First-principles data

| Crystal | Symmetry | Case | Functional | Result | observed |
|---|---|---|---|---|---|
| PdNF | P-1, triclinic | Cl_F, substitution level 1/12 | DFT-PBEsol | unit-cell edge length a 3.001 Å; cell length b 5.258 Å; lattice parameter c 5.602 Å; d_avg (doped site to nearest atom) 2.277 Å; volumetric strain based on volume per atom 2.184 % | - |
| hexagonal magnesium boron nitride | - | Zr_Mg (3-fold site), substitution level 1/18 | DFT (r2SCAN) | unit-cell edge length a 3.615 Å; lattice parameter c 15.50 Å; mean dopant–neighbour distance over the 3 closest atoms 2.090 Å; volumetric strain based on volume per atom 1.304 % | - |
| C15 TiCo2 | - | Rh_Ti, substitution level 1/8 | DFT (r2SCAN) | unit-cell edge length a 6.565 Å; mean dopant–neighbour distance over the 16 closest atoms 2.732 Å; volumetric strain based on volume per atom -0.604 % | - |
| Au8Ga3Sn2 | C2/m, monoclinic | Si_Ga (8-fold site), substitution level 1/6 | DFT (r2SCAN) | unit-cell edge length a 13.85 Å; cell length b 7.827 Å; lattice parameter c 5.050 Å; mean dopant–neighbour distance over the 8 closest atoms 2.740 Å; volumetric strain based on volume per atom -0.204 % | - |
| ordered Si0.5Ge0.5 | R3, rhombohedral | - | DFT (r2SCAN) | unit-cell edge length a 9.608 Å; lattice parameter c 5.882 Å | - |
| AgGaSn2 | P4/mmm, tetragonal | Ge_Sn, doped with 25% germanium | DFT (r2SCAN) | unit-cell edge length a 3.190 Å; lattice parameter c 8.387 Å; mean dopant–neighbour distance over the 12 closest atoms 3.075 Å; volumetric strain based on volume per atom -4.646 % | - |
| Zr3AlC2 MAX phase | - | Mg_Zr (6-fold site), substitution level 1/24 | DFT (r2SCAN) | unit-cell edge length a 3.336 Å; lattice parameter c 19.95 Å; mean dopant–neighbour distance over the 6 closest atoms 2.446 Å; volumetric strain based on volume per atom 0.119 % | - |
| Ta3NbV | C2/m, monoclinic | - | DFT (r2SCAN) | unit-cell edge length a 13.43 Å; cell length b 4.570 Å; lattice parameter c 5.640 Å; density 13.31 g cm⁻³; mean nearest-neighbour distance 2.739 Å; interaxial angle β in the conventional cell 98.22 deg | - |
| Cu3SbSe4 | Pmm2, orthorhombic | - | DFT (r2SCAN) | unit-cell edge length a 3.998 Å; cell length b 8.109 Å; lattice parameter c 5.641 Å; density 5.705 g cm⁻³; mean nearest-neighbour distance 2.415 Å; average distance from Sb to its 4 nearest neighbors 2.698 Å | Cu3SbSe4 (I-42m): density = 6 g/cm³ (298 K, pycnometric) |
| Sc2Cu2Zn | P4/mbm, tetragonal | - | DFT (r2SCAN) | unit-cell edge length a 7.024 Å; lattice parameter c 3.422 Å; density 5.556 g cm⁻³; mean nearest-neighbour distance 2.600 Å; separation of the closest pair of atoms 2.479 Å | - |
| Cs2NiBrCl5 | I4mm, tetragonal | - | DFT (r2SCAN) | unit-cell edge length a 7.366 Å; lattice parameter c 10.02 Å | - |
| La2OSeF2 | R-3m | - | DFT (r2SCAN) | unit-cell edge length a 4.154 Å; lattice parameter c 44.64 Å | a = 4.181, c = 44.782 Å (single crystal, single-crystal X-ray diffraction) |